Calculated properties

Calculations on Cu₂AlPt in I4̄m2 with LDA yield a density of states within about 0.2 eV of the Fermi level of 0.329 states/eV per atom and a mean Fermi velocity of 7.969 10⁵ m/s.

With r2SCAN, we obtain for blue gold (In₂Au) (+1.6% (001) biaxial strain, out-of-plane dimension fixed) a density of states within about 0.2 eV of the Fermi level of 0.341 states/eV per atom, a mean Fermi velocity of 11.90 10⁵ m/s, an energy relative to the unstrained cell of 4.648 meV/atom and a mean in-plane stress, positive in tension of 2.035 GPa.

Calculations on L12 Ir₃Zr in Pm3̄m with optB88-vdW yield a density of states within about 0.2 eV of the Fermi level of 0.740 states/eV per atom and a mean Fermi velocity of 5.012 10⁵ m/s.

With r2SCAN, we obtain for L12 Pt3Lu in Pm-3m a density of states within about 0.2 eV of the Fermi level of 0.671 states/eV per atom and a mean Fermi velocity of 4.153 10⁵ m/s.

Calculations on antiperovskite InSc₃C with WC yield a density of states within about 0.2 eV of the Fermi level of 0.151 states/eV per atom.

Calculations on AgTi in P4/nmm (at the lattice parameters of TiCd) with r2SCAN yield a density of states within about 0.2 eV of the Fermi level of 0.760 states/eV per atom, a Drude plasma energy (mean over directions) of 4.303 eV, a Drude plasma energy (in the basal plane) of 4.612 eV, a Drude plasma energy (along c) of 3.608 eV, a resistivity times mean free path, ρλ (mean over directions) of 13.94 10⁻¹⁶ Ω m² and a resistivity times mean free path, ρλ (in the basal plane) of 13.96 10⁻¹⁶ Ω m².

Calculations on Cu₂La in P6/mmm with r2SCAN yield a density of states within about 0.2 eV of the Fermi level of 0.583 states/eV per atom, a mean Fermi velocity of 5.711 10⁵ m/s, a Drude plasma energy (mean over directions) of 5.261 eV, a Drude plasma energy (in the basal plane) of 5.654 eV, a Drude plasma energy (along c) of 4.370 eV and a resistivity times mean free path, ρλ (mean over directions) of 11.34 10⁻¹⁶ Ω m².

Calculations on PdTe₂ in P3̄m1 ((0001) in-plane biaxial strain of +2.4%) with r2SCAN yield a density of states within about 0.2 eV of the Fermi level of 0.462 states/eV per atom, a mean Fermi velocity of 6.411 10⁵ m/s, a Drude plasma energy (mean over directions) of 5.216 eV, a Drude plasma energy (in the basal plane) of 5.412 eV, a Drude plasma energy (along c) of 4.802 eV and a resistivity times mean free path, ρλ (mean over directions) of 14.73 10⁻¹⁶ Ω m². In experiments on PdTe2 (P-3m1), the plasma energy is 4.5 eV (roughly, in the basal plane, at a low temperature, from the optical conductivity's spectral weight, on a single crystal). In experiments on unstrained PdTe2 (P-3m1), the plasma energy is 4.5 eV (in the basal plane, 10 K, infrared reflectivity).

With LDA, we obtain for K in Fm-3m a density of states within about 0.2 eV of the Fermi level of 0.727 states/eV per atom, a mean Fermi velocity of 8.089 10⁵ m/s, a shear modulus (Hill average) of 1.52 GPa and an elastic constant C44 of 3.22 GPa. In experiments on K (phase not stated), the shear modulus is 1.3 GPa (90 K, low reliability).

Calculations on Heusler Pd₂LiGe with r2SCAN yield a density of states within about 0.2 eV of the Fermi level of 0.409 states/eV per atom, a mean Fermi velocity of 7.801 10⁵ m/s, a Drude plasma energy (mean over directions) of 7.315 eV and a resistivity times mean free path, ρλ (mean over directions) of 7.745 10⁻¹⁶ Ω m².

Calculations on Mo₂NbTa in Fm3̄m with PBE yield a density of states within about 0.2 eV of the Fermi level of 0.616 states/eV per atom and a mean Fermi velocity of 7.662 10⁵ m/s.

Calculations on Be in P63/mmc (at 10 GPa) with PBE yield a density of states within about 0.2 eV of the Fermi level of 0.048 states/eV per atom.

With PBE, we obtain for fcc Ir in Fm-3m (+1.5% biaxial strain in the (001) plane) a density of states within about 0.2 eV of the Fermi level of 0.924 states/eV per atom, a mean Fermi velocity of 7.837 10⁵ m/s, a Drude plasma energy (mean over directions) of 10.55 eV, a Drude plasma energy (in the basal plane) of 10.61 eV, a Drude plasma energy (along c) of 10.44 eV and a resistivity times mean free path, ρλ (mean over directions) of 3.709 10⁻¹⁶ Ω m². As measured, Ir (Fm-3m) has a product of resistivity and mean free path of 3.8 10⁻¹⁶ Ω m² (film, 295 K, by Fuchs' model, Fuchs-Sondheimer fit of resistivity against thickness).

With PBE+D3(BJ), we obtain for rock-salt ZnS (remark: doubtful) a density of states within about 0.2 eV of the Fermi level of 0.113 states/eV per atom.

Calculations on NbW in Pm3̄m with PW91 yield a density of states within about 0.2 eV of the Fermi level of 0.612 states/eV per atom.

With r2SCAN, we obtain for ZrHfN₂ in R3m a density of states within about 0.2 eV of the Fermi level of 0.309 states/eV per atom, a mean Fermi velocity of 6.811 10⁵ m/s, a Drude plasma energy (mean over directions) of 5.285 eV, a Drude plasma energy (in the basal plane) of 5.309 eV, a Drude plasma energy (along c) of 5.235 eV and a resistivity times mean free path, ρλ (mean over directions) of 12.75 10⁻¹⁶ Ω m².

With LDA, we obtain for TiRuCN in P4/mmm a density of states within about 0.2 eV of the Fermi level of 0.848 states/eV per atom, a mean Fermi velocity of 3.352 10⁵ m/s and a largest spin moment on one atom of 0.000 μB.

With PBEsol, we obtain for CdTe in P6₃/mmc a density of states within about 0.2 eV of the Fermi level of 0.215 states/eV per atom, a mean Fermi velocity of 5.052 10⁵ m/s and an energy relative to the wurtzite structure of 140.5 meV/atom.

Calculations on antiperovskite InNi₃N (at the lattice parameters of Ni₃CdN) with PBEsol yield a density of states within about 0.2 eV of the Fermi level of 0.350 states/eV per atom, a largest spin moment on one atom of 0.000 μB, a Drude plasma energy (mean over directions) of 2.975 eV and a resistivity times mean free path, ρλ (mean over directions) of 19.80 10⁻¹⁶ Ω m².

With RPBE, we obtain for NbTaTiC₃ in I4mm a density of states within about 0.2 eV of the Fermi level of 0.325 states/eV per atom.

With LDA, we obtain for Zn₃Ni in P4/mmm (at the lattice parameters of NiCu₃) a density of states within about 0.2 eV of the Fermi level of 0.374 states/eV per atom.

With PBEsol, we obtain for TiNbN₂ in P4/nmm (at the lattice parameters of HfTiN₂) a density of states within about 0.2 eV of the Fermi level of 0.471 states/eV per atom.

With BLYP, we obtain for AlAg in P3̄m1 (remark: doubtful) a density of states within about 0.2 eV of the Fermi level of 0.251 states/eV per atom.

Calculations on HfZr₃N₄ in Cmmm (at the lattice parameters of Zr₃TiN₄) with PBE yield a density of states within about 0.2 eV of the Fermi level of 0.325 states/eV per atom.

Calculations on Al in Fm-3m with r2SCAN yield a density of states within about 0.2 eV of the Fermi level of 0.349 states/eV per atom, a mean Fermi velocity of 15.40 10⁵ m/s, a shear modulus (Hill average) of 45.07 GPa, a Young's modulus (Hill average) of 116.3 GPa, an elastic constant C11 of 144.8 GPa and an elastic constant C12 of 66.65 GPa. As measured, it has a shear modulus of 25 GPa (fcc, 298 K), a Young's modulus of 70 GPa (fcc), a C11 of 106.8 GPa (single crystal, 298 K, adiabatic) and a C12 of 61.3 GPa (cubic, single crystal, 298 K).

Calculations on Ni₂C in I4/mcm with AM05 (remark: doubtful) yield a density of states within about 0.2 eV of the Fermi level of 0.377 states/eV per atom.

With PBEsol, we obtain for B2 CuY a density of states within about 0.2 eV of the Fermi level of 0.568 states/eV per atom, a mean Fermi velocity of 5.974 10⁵ m/s, a shear modulus (Hill average) of 37.94 GPa, a Young's modulus (Hill average) of 97.81 GPa, an elastic constant C11 of 123.6 GPa and an elastic constant C12 of 54.20 GPa. As measured, it has a C11 of 113.4 GPa (300 K, experiment quoted from Morris et al. 2004) and a C12 of 47.7 GPa.

With PBEsol, we obtain for Al₂LaGe₂ in P3̄m1 (-1% [0001] uniaxial strain) a density of states within about 0.2 eV of the Fermi level of 0.363 states/eV per atom, a Drude plasma energy (mean over directions) of 4.405 eV, a Drude plasma energy (in the basal plane) of 5.206 eV, a Drude plasma energy (along c) of 2.005 eV, a resistivity times mean free path, ρλ (mean over directions) of 17.77 10⁻¹⁶ Ω m² and a resistivity times mean free path, ρλ (in the basal plane) of 13.07 10⁻¹⁶ Ω m².

Calculations on bcc Na ((110) in-plane biaxial strain of -0.5%) with rVV10 yield a density of states within about 0.2 eV of the Fermi level of 0.442 states/eV per atom, a mean Fermi velocity of 10.92 10⁵ m/s, a Drude plasma energy (mean over directions) of 6.178 eV and a resistivity times mean free path, ρλ (mean over directions) of 13.55 10⁻¹⁶ Ω m². As measured, unstrained Na (Im-3m) has a plasma energy of 5.91 eV (from optical plasma edge, core polarisation neglected).

Calculations on AgAl3 in I4/mmm with LDA yield a density of states within about 0.2 eV of the Fermi level of 0.323 states/eV per atom and a mean Fermi velocity of 13.44 10⁵ m/s.

With PBE, we obtain for GaTaN₂ in P3m1 a density of states within about 0.2 eV of the Fermi level of 0.438 states/eV per atom and a mean Fermi velocity of 3.849 10⁵ m/s.

With PW91, we obtain for rock-salt TiC a density of states within about 0.2 eV of the Fermi level of 0.146 states/eV per atom.